Simulation summary

We ran PBE+U on orthorhombic Sn5ZrCr4O15 (space group #35) and found that its magnetic moment is 0.32 μB/atom.

Experiment gives unstrained GdRu2Ge2 (I4/mmm) a saturation moment per atom of 1.4 μB (in a saturating field, 2 K, vibrating-sample magnetometry). When tetragonal GdRu2Ge2 (space group #139) (-1% (001) biaxial strain) is calculated with GGA-PBEsol, the magnetic moment is 1.41 μB/atom.